Compound	Symmetry	Case	experimental value	Theory	Remark	Result
AlGa3Sb2As2	Pmm2	-	-	r2SCAN+D3(BJ)	-	theoretical minimum direct energy gap 0.524 eV
InScYN3	Imm2	-	-	GGA-PBEsol	-	Debye temperature (elastic) 579.2 K
In3Al3Fe4Mn2	I4/mmm	-	-	r²SCAN	without LO-TO splitting	highest Γ-point phonon frequency 299 cm⁻¹
GeSi3C3Sn	Cm	(010) in-plane biaxial strain of -0.5%	-	GGA-PBEsol	-	atomic volume 13.7 Å³ per atom
RbNa2SbO4	I-42m	-	-	GGA-PBEsol	-	lowest zone-centre optic mode frequency (negative when imaginary) 92.21 cm⁻¹; ε∞ (isotropic average) 2.908; static refractive index n(0) averaged over directions 1.705; ne − no 0.018
SrPb4Se5	Immm	-	-	OFR2	doubtful: it includes the strain energy of another functional's geometry	heat of formation -0.94 eV/atom
CsKWO2F4	Cm	-1.5% biaxial strain in the (001) plane	-	RS-DDH	-	theoretical band-gap energy 6.63 eV
Al5P3Bi2	R3m	using the Al5P3Sb2 cell parameters	-	r2SCAN+D4	-	N(E) within ~0.2 eV of EF 0.082 states/eV per atom
Ir3Co2Ti3	P-62m	ε_[0001] = -3.6%, uniaxial	-	HISS	-	theoretical band-gap energy 0.00 eV
Pd3VTi2Ge3	Amm2	-	-	r²SCAN	not the ground state; doubtful	N(E) within ~0.2 eV of EF 0.667 states/eV per atom
Ga5Al2PAs6	R3m	-	-	HISS+SOC	doubtful	average electron effective mass 0.21 m₀
GaBNP	P3m1	(10-10) in-plane biaxial strain of -3%	-	PET-OMat-S (machine-learned potential)	-	energy difference ΔE with respect to the unstrained lattice 28.12 meV/atom; ⟨σ∥⟩ (tension positive) -12.90 GPa
Ti2CaO5	C2	-	-	HSE	doubtful: the cell isn't fully relaxed	heat of formation -3.23 eV/atom
PdNiSn	P4/nmm	-	-	PET-OMat-S (machine-learned potential)	without LO-TO splitting	highest Γ-point phonon frequency 231 cm⁻¹
scheelite WCaO4	-	-	volume 13.04 Å³/atom (298 K, diffraction)	r²SCAN	-	atomic volume 13.0 Å³ per atom
Mg2SiO4	Cmc21	(001) in-plane biaxial strain of +1.2%	-	rigid-ion Morse (force field)	-	energy difference ΔE with respect to the unstrained lattice 2.569 meV/atom; ⟨σ∥⟩ (tension positive) 3.674 GPa
Ba2ZrFeO6	Fm-3m	-	-	BEEF-vdW	-	heat of formation -2.65 eV/atom
GaCaSr2N3	P4/mmm	[110], [001] shear strain component = +3.6%	-	r²SCAN	doubtful	lowest zone-centre optic mode frequency (negative when imaginary) 42.79 cm⁻¹
TlRbGe2Cl6	R3	-	-	GGA-PBEsol	-	C13 6.89 GPa; C33 12.34 GPa; C44 7.86 GPa; VRH Poisson's ratio 0.299; speed of sound (longitudinal, polycrystalline) 1.981 km/s; speed of sound (shear waves, polycrystal) 1.061 km/s
antiperovskite AlLa3C	-	-	-	WC	-	N(E) within ~0.2 eV of EF 0.795 states/eV per atom
Cs5AgCl4	I4/mmm	+1.6% uniaxial strain along [001]	-	HSE	-	theoretical minimum direct energy gap 1.883 eV; energy difference ΔE with respect to the unstrained lattice 0.738 meV/atom; uniaxial stress (tension positive) 0.309 GPa
HfAg2LiNaS4	P-42m	(001) in-plane biaxial strain of -1%	-	PET-OMat-S (machine-learned potential)	-	atomic volume 24.9 Å³ per atom
Zn5S2Se3	R-3m	-	-	BLYP	-	N(E) within ~0.2 eV of EF 0.278 states/eV per atom
In5CuS4Se4	P-42m	-	-	DD-r2SCANH	-	theoretical minimum direct energy gap 1.367 eV